Calculated properties

We ran PBEsol on Zn2SSe in P-4m2 (+2.4% biaxial strain in the (001) plane, other dimensions held) and found that its static dielectric constant is 10.4.
We ran PBEsol on tetragonal As2CdK2Mg in #115 (remark: doubtful) and found that its static dielectric constant is 14.9.
When cubic F6GaInKNa in #216 is calculated with LDA, the static dielectric constant is 31.5.
When orthorhombic N2OTi2 in #36 is calculated with PBEsol, the static dielectric constant is 11.7.
When tetragonal CaCl4Pb in #123 is calculated with r2SCAN, the static dielectric constant is 17.6.
We ran PBEsol on rhombohedral CsScTe2 in #166 (remark: doubtful) and found that its static dielectric constant is 16.4.
We ran PBEsol on monoclinic BeMg3Te4 in #8 (-1.5% uniaxial strain along [010]) and found that its static dielectric constant is 8.5.
When orthorhombic AsAuKRb in #40 (at 1.5 GPa) is calculated with r2SCAN (remark: doubtful), the static dielectric constant is 10.6.
When tetragonal bismuth antimonate (BiSbO4) in #88 is calculated with PBEsol, the static dielectric constant is 34.8. As measured, BiSbO4 (C2/c) has a static permittivity of 20.1 (powder, dielectric measurement at 1 MHz).
When cubic AuCl3K4 in #221 is calculated with PBEsol, the static dielectric constant is 5.9.
We ran r2SCAN on monoclinic AlGaSe3 in #9 and found that its static dielectric constant is 7.4.
When rhombohedral CaLa2O6Si in #148 is calculated with PBEsol, the static dielectric constant is 24.6.
We ran PBEsol on YLu3O8 in Cm and found that its static dielectric constant is 11.2.
We ran r2SCAN+D3(BJ) on rhombohedral KNbO3 in R3m (+1% biaxial strain in the (11-20) plane) and found that its static dielectric constant is 33.0. When unstrained KNbO3 (perovskite, Amm2) is measured, the static permittivity is 700 (298 K).
When triclinic AlPS2Se2 in #1 is calculated with PBEsol, the static dielectric constant is 9.0.
When monoclinic O6SSb2 in #15 (-1.5% biaxial strain in the (010) plane) is calculated with PBEsol, the static dielectric constant is 21.7.